Simulation summary

intermetallic SrCaAuAg (space group F-43m)
functional: r²SCAN
room-temperature resistivity: 15.6 μΩ-cm

ordered LiGaS1.5Se0.5 (space group C2)
functional: r2SCAN+D3(BJ)-ATM
ΔHf: -1.21 eV atom⁻¹

barium gallium germanide BaGaGe (space group P-6m2)
functional: SCAN
calculated energy band gap: 0.00 eV

ThCr2Si2-type SrCo2Si2 (space group I4/mmm), +1% biaxial strain in the (001) plane, other dimensions held
functional: PBEsol
remark: without LO-TO splitting
ω_max(Γ): 387 cm^-1

thallium niobium oxide Tl3NbO4 (space group Imm2), at 6 GPa
functional: r²SCAN
static dielectric constant ε0: 17.0

Cu2 O3 S1 Sc2 (space group Cm)
functional: PBEsol
min. optical phonon freq. at Γ (imag. as negative): 70.70 cm^-1

YBaCuFeO5 (space group P4mm), +2% uniaxial strain along [001], other dimensions held
functional: PET-OMat-S (machine-learned potential)
remark: not the ground state; without LO-TO splitting
ω_max(Γ): 599 cm^-1
measured: unstrained YBaCuFeO5 (alloy, P4/mmm): highest zone-centre phonon = 675 cm⁻¹ (300 K, Raman)

Cd1 Ge1 Li2 Se2 Te2 (space group Fmm2)
functional: LDA
remark: doubtful: it includes the strain energy of another functional's geometry
ΔHf: -0.57 eV atom⁻¹

nickel silicide NiSi (space group P4/nmm), on the lattice of PdSi
functional: PET-OMat-S (machine-learned potential)
min. optical phonon freq. at Γ (imag. as negative): 111.2 cm^-1

ordered ScP0.25Sb0.75 (space group Cmmm)
functional: r²SCAN
min. optical phonon freq. at Γ (imag. as negative): 83.17 cm^-1

3R-MoSe2, +1.5% uniaxial strain along [11-20], other dimensions held
functional: PET-OMAD-S+D3(BJ) (machine-learned potential)
remark: without LO-TO splitting
ω_max(Γ): 351 cm^-1
measured: MoSe2 (monolayer, P63/mmc): highest zone-centre phonon = 355.1 cm⁻¹ (monolayer, 4 K, near-resonant Raman)

lithium scandium telluride LiScTe2 (space group P-3m1)
functional: rSCAN
average electron effective mass: 0.58 m_0

Ge1 O1 Ru2 (space group R3m)
functional: r²SCAN
volumetric mass density: 9.134 g/cm³
mean nearest-neighbour (NN) spacing: 2.216 angstrom
lattice parameter along the a axis: 2.866 angstrom
unit-cell parameter c: 22.30 angstrom
average nearest-neighbor distance at the 3-coordinate Ru site: 2.216 angstrom

platinum arsenide PtAs2 (space group C2/c)
functional: PBEsol
θD^el: 286.3 K
measured: PtAs2 (Pa-3): Debye temperature = 325 K (approximate)

Au1 F6 Sb1 (space group R-3)
functional: HISS
min. optical phonon freq. at Γ (imag. as negative): 31.91 cm^-1

Cs4Pt2S2TeSe (space group Cm)
functional: revPBE0+SOC
calculated min. direct gap: 3.090 eV